Simulation summary

WPCl, sheet by HSE06@PBE (remark: doubtful: the step to a band edge, which was taken from another method's bands, may not hold here) => calculated band gap 1.60 eV
VMoSSeTe2 [P3m1], external pressure of 0.5 GPa by PBE+D3(BJ) => density of states within about 0.4 eV of the Fermi level 0.348 states/eV per atom, spin polarisation near the Fermi level -23.72 %, largest spin moment on one atom 0.687 μB
PtAs2 [Pa-3] by DFT (PBE) => energy of formation -0.52 eV per atom [experimental value: formation enthalpy -175.7 kJ/mol (powder, 298 K, torsion effusion decomposition pressures)]
Hf3Zr2Si4N [R3m] by LAK => density of states within about 0.2 eV of the Fermi level 0.403 states/eV per atom